Compound, Symmetry, Case, Method, Remark, Result, experiment
Na2AlGaS4, C2, -, DD-r²SCANH, -, calculated lowest direct bandgap 4.715 eV, -
Os₄Rh₅, I4/mmm, -, PET-OMat-S (machine-learned potential), -, wavenumber of the lowest-lying optical phonon at the Brillouin zone centre (negative if imaginary) 104.0 cm^-1, -
Sn₂GeSe₆, -, "free-standing 2D crystal, +1% biaxial strain in its plane", r²SCAN+SOC, -, valence band maximum below the vacuum level 6.26 eV, -
NiV2Ge2, C2/m, on the lattice of NiTi2Ge2, r2SCAN meta-GGA, "doubtful: the average over energy may be far from the value at the Fermi level itself, and can even change the other way", electronic density of states near the Fermi level (within about 0.2 eV) 0.660 states/eV per atom, -
Ta3Ru4Zn, R-3m, -, PET-OMat-S (machine-learned potential), -, polycrystalline shear modulus in the Voigt-Reuss-Hill approximation 86.09 GPa; modulus of elasticity (Hill average) 229.9 GPa; single-crystal elastic constant C11 364.0 GPa; single-crystal elastic constant C12 173.9 GPa; single-crystal elastic constant C13 160.2 GPa; single-crystal elastic constant C33 376.7 GPa, -
PdCo₂AsTe, P2₁/m, -, r2SCAN meta-GGA, -, average first-shell bond length around the Co site 2.575 Å, -
CuBiOTe, P4/nmm, -, DFT-LDA, -, electronic density of states near the Fermi level (within about 0.2 eV) 0.123 states/eV per atom, -
Ni₂InSn₃, Pn-3m, -, PBEsol+DMFT, -, highest long-lived on-site d-electron moment in the paramagnetic (PM) phase 0.027 μ_B; maximum instantaneous local moment of a d shell 0.945 μ_B; m*/m_band 1.117, -
CdTaNO₂, P4mm, -, DFT (PBEsol), doubtful, orientationally averaged effective hole mass (harmonic average) 0.794 mₑ, -
Eu, P63/mmc, -, HSE12s, -, mean atomic volume 53.0 Å³/atom, "Eu (Im-3m): volume = 47.13 Å³/atom (5 K, diffraction)"
MgAsP, C222, +2.25% shear strain between [001] and [010], HSE06+BSE, -, optical transition energy (median) 4.205 eV, -
Cs₂PbCl₅Br, I4mm, -, DFT-LDA, -, electron band mass 0.41 mₑ, -
MgZr₃Ir₂NiZn₂, Amm2, -, DFT (PBEsol), -, mean atomic volume 16.7 Å³/atom, -
Cu₂ZnSnSSe₃, P1, -1.5% uniaxial strain along [001], r²SCAN0, -, calculated lowest direct bandgap 1.776 eV, "Cu2ZnSn(S0.25Se0.75)4 (alloy, kesterite, I-4): optical gap = 1.1 eV (film, solar cell absorber, S/(S+Se) ratio by EDS, external quantum efficiency)"
C₄Br₆, R-3m, at 4.5 GPa, MACE-MPA-0+D3(BJ) (machine-learned potential), -, mean atomic volume 21.3 Å³/atom, -
Sb₈SeS₅Te₆, Pm, -, r²SCAN+D3(BJ), -, D_calc 5.714 g cm⁻³; nearest-neighbor distance averaged over all atoms 2.813 Å; a-axis length 7.177 Å; unit-cell parameter b 4.095 Å; cell parameter along the c axis 19.73 Å; conventional unit cell angle β 97.19 deg, -